With PET-OMAD-S (machine-learned potential), we obtain for Li<sub>2</sub>PbGeS<sub>4</sub> (I-42m, No. 121) (+2.4% strain applied along the [001] axis) an E<sub>strained</sub> − E<sub>unstrained</sub> of 0.958 meV/atom and a stress along the uniaxial loading direction (positive for tension) of 0.624 GPa.

With HISS, we obtain for MnZn3O4 (P-43m) a highest Γ-point phonon frequency of the simulation cell of 565.3 cm^-1, a maximum local spin moment of 4.276 μ_B and a formation energy referenced to the F-43m phases of ZnO and MnO of -6.013 meV/atom.

With TASK, we obtain for wurtzite AlSb (P63mc) a calculated minimum direct band gap of 2.150 eV. In the lab, AlSb (zincblende, F-43m) shows a smallest direct gap of 2.32 eV (77 K, optical).

With optB88-vdW, we obtain for wurtzite ZnO (P6<sub>3</sub>mc, No. 186) (-1% strain applied along the [1-100] axis) (remark: without LO-TO splitting) a maximum zone-center phonon frequency (no LO-TO splitting) of 553 cm^-1. Experiment gives ZnO (P63mc) a highest zone-centre phonon of 552 cm⁻¹ (the silent B1 mode, at 10 K, by inelastic neutron scattering, on a single crystal).

With TASK, we obtain for Mg<sub>2</sub>SiO<sub>4</sub> (Imma, No. 74) a calculated band-gap energy of 6.60 eV. In the lab, Mg2SiO4 (forsterite, Pnma) shows a band gap of 8.8 eV.

Calculations on B<sub>2</sub>NP (R3m, No. 160) (ε<sub>biax</sub> = +3% in the (10-10) plane) with HSE06 yield a c-axis lattice parameter of 14.81 angstrom, a mass density of 3.033 g/cm^3, an average nearest-neighbor distance ⟨d<sub>NN</sub>⟩ of 1.690 angstrom, a shortest center-to-vertex distance in the B coordination polyhedron of 1.607 angstrom, a maximum first-shell B–neighbour separation r<sub>max</sub> of 2.023 angstrom and a lattice strain perpendicular to the (10-10) planes of -0.934 %.

Calculations on NbSi<sub>2</sub>C<sub>3</sub> (I-4m2, No. 119) with HSE06 (remark: doubtful: it includes the strain energy of another functional's geometry) yield a formation energy of 0.09 eV/atom.

With LDA, we obtain for RbAlPH (P6<sub>3</sub>mc, No. 186) (ε<sub>biax</sub> = -1.5% in the (0001) plane) a calculated band-gap energy of 1.91 eV.

Calculations on MgV<sub>4</sub>InN<sub>2</sub> (P-6m2, No. 187) with PET-MAD-S 1.6 (machine-learned potential) yield a K<sub>0</sub> of 121 GPa.

With AFQMC, we obtain for rock-salt AgCl (Fm-3m, No. 225) a cohesion energy of 2.792 eV/atom. Experimentally, it has a cohesive energy of 545 kJ/mol (heats of formation).

Calculations on LuVN<sub>2</sub> (P6<sub>3</sub>/mmc, No. 194) (lattice fixed to that of LuNbN<sub>2</sub>) with HISS yield a calculated minimum direct band gap of 0.612 eV.

Calculations on NbTe<sub>2</sub>Cl<sub>2</sub> (C2/m, No. 12) with LDA (remark: doubtful: the gap is so narrow that the bands may be crossed or inverted) yield a calculated band-gap energy of 0.12 eV.